Computed values

GW (G₀W₀@r2SCAN) predicts that NaLaO2 (sodium lanthanum oxide) (I4_1/amd, #141) (start: r²SCAN) has a calculated band gap of 5.19 eV. HSE06 gives Ac2Br2O4Th (I4/mmm, #139) a calculated band gap of 5.61 eV. r²SCAN predicts that NiBe5 (F-43m) (no spin) has a calculated band gap of 0.00 eV. r²SCAN predicts that RbSrF3 (rubidium strontium fluoride) (Pnma, #62) has a calculated band gap of 7.05 eV. r2SCANh gives lithium barium sulfide (Li2BaS2) (I4/mmm, #139) a calculated band gap of 2.98 eV. HSE06 predicts that thallium copper thorium selenide (TlCuThSe3) (Cmcm, #63) has a calculated band gap of 2.42 eV. HSE06 gives calcium beryllium hydride (CaBeH4) (Cmcm, #63) a calculated band gap of 4.67 eV. PBE gives potassium lithium vanadium selenide (K2LiVSe4) (Fddd, #70) a calculated band gap of 1.12 eV. HSE06 gives β-BiKSe2 a calculated band gap of 1.75 eV. Experiment gives it a band gap of 1.09 eV (powder, diffuse reflectance). HSE06 gives HLiNd2O3 (Immm, #71) (remark: 4f levels left out) a calculated band gap of 3.13 eV. HSEsol gives cesium silver telluride (CsAg3Te2) (P-3m1, #164) a calculated band gap of 2.51 eV. HSE06 gives strontium copper aluminum oxide (Sr2CuAlO4) (P2_1/m, #11) a calculated band gap of 2.83 eV. HSEsol predicts that Li2CdSiSe4 (I-4) has a calculated band gap of 3.45 eV. r2SCAN+U gives strontium iron oxide (Sr4Fe4O11) (I4/mmm, #139) a calculated band gap of 1.07 eV. an optimally tuned hybrid with spin-orbit coupling gives BiBrHfO3 (P4/nmm, #129) a calculated band gap of 3.90 eV. G0W0 with spin-orbit coupling predicts that CsKSnI6 (I-4) has a calculated band gap of 1.78 eV. r2SCAN+rVV10 predicts that RbZr2S4 (P21/m) (no spin) has a calculated band gap of 0.00 eV. r²SCAN predicts that KGd(SeO4)2 (P-3m1) has a calculated band gap of 4.59 eV. r²SCAN predicts that rubidium lanthanum hafnium oxide (RbLaHf2O6) (R32, #155) has a calculated band gap of 4.27 eV. HSE06 predicts that potassium bismuth oxide (KBiO2) (I4/mcm, #140) has a calculated band gap of 2.25 eV. HSEsol gives AsLi3Se3 (R3m, #160) a calculated band gap of 2.47 eV. HSE06 predicts that CaLu2HfO6 (R3) has a calculated band gap of 6.10 eV. PBE predicts that intermetallic SmRhBi (Pnma, #62) (remark: 4f levels left out) has a calculated band gap of 0.00 eV. HSE06 gives potassium sodium phosphide (K5NaP2) (P-6m2, #187) a calculated band gap of 0.75 eV. r2SCAN+U gives Mg3MnO4 (Pm-3m) a calculated band gap of 2.76 eV. GW (G₀W₀@r2SCAN) predicts that PbFCl-type calcium bromide fluoride (start: r²SCAN) has a calculated band gap of 8.08 eV. HSE06 predicts that sodium calcium zinc arsenide (Na2CaZn3As4) (Cm, #8) has a calculated band gap of 0.00 eV. HSE06 predicts that Cs3Cu3P2 (R-3m) has a calculated band gap of 1.91 eV. r2SCAN+U gives CoFeMnO6Ru (R3, #146) a calculated band gap of 0.51 eV. HSE06 predicts that NaPS3 (R-3, #148) has a calculated band gap of 1.68 eV. r2SCAN+rVV10 predicts that rubidium bismuth fluoride (RbBi2F7) (C2, #5) has a calculated band gap of 5.67 eV. r²SCAN predicts that cobalt indium selenide (Co3InSe4) (C2, #5) has a calculated band gap of 0.33 eV.